trigonal ZnMg3O4 (P3m1), +0.75% equibiaxial strain in (0001); HSE06 hybrid DFT; computed minimum direct energy gap 3.842 eV
orthorhombic tantala (Cmmm); HISS+SOC; computed minimum direct energy gap 4.975 eV; vs expt.: Ta2O5 (Amm2): band gap = 4.0 eV (powder, diffuse reflectance)
HfZrRh2As2 (R3m); DFT (PBEsol); computed minimum direct energy gap 0.878 eV
tetragonal SnZn2SiN4 (I-4), -1% equibiaxial strain in (001); r2SCAN meta-GGA; computed minimum direct energy gap 1.968 eV
rhombohedral IGZO (R3m), +1.5% strain applied along the [1-100] axis; TASK; computed minimum direct energy gap 2.659 eV; vs expt.: unstrained InGaZnO4 (R-3m): band gap = 3.5 eV (single crystal)
Mg3CaO4 (Cmmm); HSE06 hybrid DFT; computed minimum direct energy gap 5.777 eV
Al4Se3S3 (Cm), -0.5% uniaxial strain along [001]; revPBE0; computed minimum direct energy gap 3.204 eV
orthorhombic Ga2InP2Sb (Imm2), -1.5% strain applied along the [010] axis; TASK; computed minimum direct energy gap 1.060 eV
wurtzite CdO (P63mc); HSE06 hybrid DFT; computed minimum direct energy gap 1.102 eV; vs expt.: CdO (Fm-3m): smallest direct gap = 2.26 eV (polycrystal, optical, degenerate n-type, annealed at 900 C, Burstein-shifted, photocurrent spectroscopy)
NaAlAsH (P63mc), -2% uniaxial strain along [11-20]; DD-PBE0; computed minimum direct energy gap 3.542 eV
brookite TiO2 (Pbca); GFN1-xTB (tight binding); computed minimum direct energy gap 2.122 eV; vs expt.: band gap = 3.2 eV (brookite, direct)
cubic Al3InSb4 (P-43m); GW (G₀W₀@HSE06); computed minimum direct energy gap 1.607 eV
trigonal AgScSe2 (P3m1), in the ScAgS2 lattice; HSE06 hybrid DFT; computed minimum direct energy gap 2.351 eV
monoclinic Cs5F4Br (C2/m); AM05; computed minimum direct energy gap 4.301 eV
rhombohedral ScKSe2 (R-3m), in the KScS2 lattice; WC+SOC; computed minimum direct energy gap 1.748 eV
AlSb (F-43m); HSE06 hybrid DFT; computed minimum direct energy gap 2.254 eV; vs expt.: smallest direct gap = 2.21 eV (298 K)
trigonal BiZnCsF6 (P312), under biaxial strain of -1.5% in the (10-10) plane, other dimensions fixed; HSE06 hybrid DFT; computed minimum direct energy gap 6.197 eV
monoclinic AsFCl2 (Cm), under an applied pressure of 4.5 GPa; HSE06+D3(BJ); computed minimum direct energy gap 4.579 eV
orthorhombic AlGaN2 (Pmmn), shear strain of +4.5% between the [010] and [001] directions; OFR2; computed minimum direct energy gap 2.247 eV
tetragonal ZnMgTe2 (P-4m2), +1.2% strain applied along the [001] axis; DFT-LDA; computed minimum direct energy gap 1.730 eV
hexagonal In3PAs2 (P63mc); HSEsol; computed minimum direct energy gap 0.581 eV; vs expt.: In3PAs2 (alloy, F-43m): band gap = 0.7 eV (0 K, transmission edge and photoluminescence)
rhombohedral TlLi2AsBr6 (R-3); DD-r²SCANH; computed minimum direct energy gap 4.114 eV
Mg2GeSe4 (Fd-3m), at 3 GPa; HSE06 hybrid DFT; computed minimum direct energy gap 0.286 eV; vs expt.: Mg2GeSe4 (orthorhombic, Pnma) at ambient pressure: band gap = 2.02 eV (single crystal)
trigonal GaInSc2O6 (P-3m1), under an applied pressure of 6 GPa; HSE06 hybrid DFT; computed minimum direct energy gap 4.021 eV
orthorhombic LiK3Rb2O2Te (Pmm2); RS-DDH; computed minimum direct energy gap 3.185 eV
RaAlInTe4 (I222), -1.2% uniaxial strain along [100]; r2SCAN meta-GGA; computed minimum direct energy gap 1.808 eV
delafossite AgAlO2 (R-3m), +1.6% biaxial strain in the (0001) plane, other dimensions held; HSE06 hybrid DFT; computed minimum direct energy gap 4.232 eV
AlB2N3 (I-4m2), at 4.5 GPa; HSE06 hybrid DFT; computed minimum direct energy gap 5.019 eV
orthorhombic B4P2AsSb (Pmm2), under an applied pressure of 20 GPa; DD-r²SCANH; computed minimum direct energy gap 1.361 eV
hexagonal molybdenum(VI) oxide (P63), -1.2% equibiaxial strain in (10-10); HSE06 hybrid DFT; computed minimum direct energy gap 3.808 eV; vs expt.: MoO3 (orthorhombic alpha-MoO3, Pnma): smallest direct gap = 3.2 eV (nanostructure, diffuse reflectance spectroscopy)
monoclinic Sn2TiSe6 (C2/m); HISS; computed minimum direct energy gap 1.242 eV
triclinic I8BrCl3 (P1), -0.75% equibiaxial strain in (100); optB86b-vdW; computed minimum direct energy gap 1.437 eV